Computed values

[r2SCAN] C2HfZr3 (R-3m): mean atomic volume = 17.2 Å³ per atom
[r2SCAN] Li2Se3Sn (Cc): shear modulus of elasticity = 13 GPa, elastic modulus = 33 GPa
[the relaxation of a second structure type (r²SCAN)] RhScTe (F-43m): change in DFT band gap on transformation to the ZrBeSi-type structure = -0.84 eV, relative volume change on going to the ZrBeSi-type phase = -2.9 %
[r²SCAN+rVV10] beta-BaZn2As2 (I4/mmm): shear modulus of elasticity = 30 GPa, elastic modulus = 77 GPa
[AFQMC on the volume (with the RPA's size correction)] Ag2Cl3K (P-3m1): volume from auxiliary-field quantum Monte Carlo = 23.53 Å³ per atom, ΔV/V (AFQMC − DFT) = 0.9 %, B_AFQMC = 43.2 GPa
[r2SCAN] IrRu(10-11) slab (P-6m2): surface energy per unit area = 2.93 J/m^2
[HSE06] K2NaH2IO6·4H2O (P-1): computed bandgap energy = 4.70 eV
[r2SCAN] Ba3S5Si (Pnma): shear modulus of elasticity = 23 GPa, elastic modulus = 58 GPa
[r2SCAN] CuNbSi (P4/nmm): magnetic moment = 0.00 μ_B/atom
[r2SCAN] Al8Cu4Y (I4/mmm): shear modulus of elasticity = 74 GPa, elastic modulus = 182 GPa
[a fit to the RPA's screening (on r²SCAN's bands)] MgBeSi2P4 (I-4): inverse screening length = 1.24 Å⁻¹
[r2SCAN] AgGaMgTe3 (Cm): mean atomic volume = 31.8 Å³ per atom
[PBEsol+DMFT at 600 K with a fixed double counting, paramagnetic] Mn2Fe5Al (I4/mmm): paramagnetic DMFT band gap = 0.0 eV, largest instantaneous local magnetic moment along one axis from DMFT = 3.20 Bohr magnetons, largest persistent on-site moment along one axis in the paramagnetic DMFT solution = 2.78 Bohr magnetons
[r2SCAN] La4O19Os6 (I23): largest atomic magnetic moment = 0.63 Bohr magnetons, spontaneous magnetization = 0.06 T, absolute value of the spin polarization at E_F = 98 %, FM stabilisation energy against the most favourable competing order = -25 meV per magnetic atom
[r2SCAN] Ba3CrS5 (P63/mcm): mean atomic volume = 25.0 Å³ per atom
[r2SCAN] O7Rh2Sr3 (I4/mmm): density = 6.16 g cm⁻³, energy relative to competing phases = 36 meV per atom, energy of cohesion = 5.04 eV/atom, N(E_F) = 0.39 per eV per atom
[HSE06] Mg2SSe (R-3m): computed bandgap energy = 2.91 eV
[r2SCAN] B2CoFe4Si (I4/mcm): magnetic moment = 1.26 μ_B/atom; vs measured: B2CoFe4Si (alloy, tetragonal Cr5B3 type, I4/mcm): saturation moment per atom = 0.905 μB (5 K, SQUID magnetometry)
[r²SCAN+U] O9V3Zr (P21): density = 3.71 g cm⁻³, energy relative to competing phases = 32 meV per atom
[BEEF-vdW against the same mixture relaxed again] Mg2Na3S6Sb (C2/m), compare: mixture: reaction energy for formation from competing phases with the BEEF-vdW functional = -8 meV per atom
[r2SCAN] CoGeO3 (C2/c), (010) surface: surface energy per unit area = 1.01 J/m^2
[PBEsol+DMFT at 600 K with a fixed double counting] MnCo4Al3 (Pmmm): magnetic-ion contribution to the states at the poorer edge of the DMFT gap (0 if there is no gap or a wide band sets it) = 0.00 %, mean persistent Mn moment (DMFT) = 3.33 Bohr magnetons
[r2SCAN] Ti8C3N2 (C2/m): density = 4.74 g cm⁻³, energy relative to competing phases = 17 meV per atom, energy of cohesion = 6.55 eV/atom, N(E_F) = 0.44 per eV per atom
[derived from the RPA on the spins' coupling (on r²SCAN+U's orbitals)] Mn3Ni2O8 (C2/m): absolute RPA energy difference between the ferromagnetic state and the lowest-energy competing magnetic order = 70 meV per magnetic atom